DFT results

alpha-quartz GeO2, neutral vacant Ge site (VGe), 27-atom cell
functional: PBE
remark: doubtful
maximum site-projected spin moment: 0.610 Bohr magnetons

NaLiMn2S4 in Pmm2, No. 25
functional: PBE
remark: not the ground state
maximum site-projected spin moment: 3.754 Bohr magnetons

barium monoferrite (BaFe2S4) in I4/m, No. 87
functional: PBEsol+U
maximum site-projected spin moment: 3.474 Bohr magnetons

Hf2ZrMoSe4Te4, sheet
functional: PBEsol
remark: doubtful
maximum site-projected spin moment: 0.616 Bohr magnetons

Ag2Cr3Se5STe in P31m, No. 157
functional: rev-vdW-DF2
maximum site-projected spin moment: 0.630 Bohr magnetons

CdCl2-type CoCl2 in R-3m
functional: MS2
maximum site-projected spin moment: 2.544 Bohr magnetons
measured: ordered moment = 3 μB (for Co, neutron diffraction)

MgZrTiO5 in Amm2, N substituting for O (next to 2 Mg and 2 Ti), 10% N
functional: r2SCAN
remark: doubtful: two programs disagree under PBEsol
maximum site-projected spin moment: 0.548 Bohr magnetons

HfTiO4 in I-4m2, No. 119, neutral H interstitial (H_i), 30-atom cell
functional: PBE
remark: doubtful
maximum site-projected spin moment: 0.309 Bohr magnetons

MnSO4 in Cmcm
functional: HSE06
maximum site-projected spin moment: 4.627 Bohr magnetons
measured: ordered moment = 4.8 μB (for Mn, 4.2 K, neutron powder diffraction)

Hf3VO8 in Cm, No. 8
functional: PBE
maximum site-projected spin moment: 0.987 Bohr magnetons

defect chalcopyrite HgGa2Se4 in I-4, neutral Se-on-Ga antisite (site 2 of 2), 35-atom cell
functional: r²SCAN+D4
remark: doubtful: the result may have an error that comes from the set-up or the analysis
maximum site-projected spin moment: 0.243 Bohr magnetons

MnHgSeTe in P3m1, No. 156, (11-20)-oriented surface, 8.8 Å film
functional: rev-vdW-DF2
remark: not the ground state
maximum site-projected spin moment: 4.224 Bohr magnetons

β-AlH3, neutral vacant Al site (VAl), 64-atom cell
functional: PBEsol
maximum site-projected spin moment: 0.038 Bohr magnetons

B-Ta2O5 in C2/c, N substituting for O (site 2 of 3), 5% N
functional: PBEsol
remark: doubtful
maximum site-projected spin moment: 0.459 Bohr magnetons

TiPS3 in R-3, No. 148, isolated sheet, 3 layers
functional: r2SCAN
remark: doubtful
maximum site-projected spin moment: 0.764 Bohr magnetons

HfTi2VO8 in P2/m, No. 10
functional: r2SCAN
maximum site-projected spin moment: 1.003 Bohr magnetons